monazite PrPO4: theory against experiment

Volume. In the lab it is 12.30 Å³/atom (diffraction). Calculations give 12.52 Å³/atom with r2SCAN and 12.35 Å³/atom with r2SCAN+rVV10.

Highest zone-center phonon (calculated without LO-TO splitting). In the lab it is 1094 cm⁻¹ (powder, 295 K, infrared absorption). Calculations give 1095 cm⁻¹ with r2SCAN.

Lattice thermal conductivity at 300 K. Experiment gives 3.4 W/(m K) (thermal conductivity, polycrystal, 323 K). Calculations give 3.8 W/(m K) with r2SCAN.

Shear modulus. In the lab it is 64 GPa (polycrystal). Calculations give 60.2 GPa with r2SCAN.

Formation energy. Measurements give -1983 kJ/mol, or -3.426 eV/atom (formation enthalpy, powder, 298 K, oxide melt solution calorimetry). Calculations give -3.246 eV/atom with r2SCAN and -3.315 eV/atom with r2SCAN+rVV10.

Young's modulus. In the lab it is 164 GPa (polycrystal). Calculations give 155 GPa with r2SCAN.